DFT results

We ran HSE06+D3(BJ) on Nb on the Se site (Nb_Se) in β-GaSe (substitution level 1/16) and found that its theoretical widest gap in the density of states around EF is 0.233 eV, its theoretical energy gap between occupied and unoccupied states is 0.233 eV, its net magnetic moment of the simulation cell (spin only) is 1 μB and its maximum site-projected spin moment is 0.790 μB. Measurements on undoped GaSe (P63/mmc) find a band gap of 2.0 eV.
We ran HISS on the (010) surface of NiRb4O4 in C2/m (6.3 Å slab) and found that its maximum site-projected spin moment is 1.186 μB.